Calculated properties

Within DFT-HSE06, fluorite NpO$_2$ is found to have a calculated maximum bandgap in the neighbourhood of the Fermi energy of 2.571 eV, a calculated highest occupied to lowest unoccupied eigenvalue gap of 2.571 eV and a maximum site-projected spin moment of 3.014 μ_B. Experimentally, NpO2 (Fm-3m) has a band gap of 2.85 eV (film, 295 K, optical absorption). S substituting for N (site 1 of 3) in Ti4CrC2N3 (R3m) (1 in 12) was studied in r²SCAN+rVV10, where its mean density of states in a window of roughly ±0.4 eV centred on E$_F$ equals 0.288 states/eV per atom, its spin polarization around the Fermi energy equals -12.66 % and its maximum site-projected spin moment equals 2.488 μ_B. A neutral rhodium antisite on the arsenic site (Rh$_{As}$) (5-fold site) in tetragonal calcium titanium rhodium arsenide (Ca$_2$TiRh$_4$As$_3$) (No. 115) (30-atom supercell, elemental reference states) was studied in BEEF-vdW (remark: doubtful: it includes the strain energy of another functional's geometry), where its formation enthalpy equals 2.30 eV. A bismuth dopant on a silicon site (Bi$_{Si}$) in B2 FeSi (on 1 of 16 sublattice sites) was studied in AM05 (remark: doubtful: the average over energy may be far from the value at the Fermi level itself, and can even change the other way), where its mean density of states in a window of roughly ±0.4 eV centred on E$_F$ equals 0.654 states/eV per atom. Within HSE12, the (11$\bar{2}$0) surface of hexagonal BiN$_2$STi$_4$ (No. 187) (film thickness 8.0 Å) is found to have a calculated band gap of 0.00 eV. monoclinic AgAu$_3$K$_4$S$_8$Zr$_2$ (No. 5) was studied in DFT-PBEsol (remark: doubtful: the cell and its end members may not have kept one structure), where its K$_2$Ag$_2$ZrS$_4$–K$_2$Au$_2$ZrS$_4$ mixing energy (C222 endmembers as reference) equals 0.213 meV per atom. The (100) surface of orthorhombic AlIn$_2$NP$_2$ (No. 44) (film thickness 9.4 Å) was studied in mTASK, where its calculated band gap equals 1.60 eV. Within rev-vdW-DF2, the (010) surface of orthorhombic Pd-Sn compound Pd$_5$Sn (No. 65) (film thickness 11.4 Å) (remark: doubtful: it includes the strain energy of another functional's geometry) is found to have a specific surface energy of 1.84 J m⁻².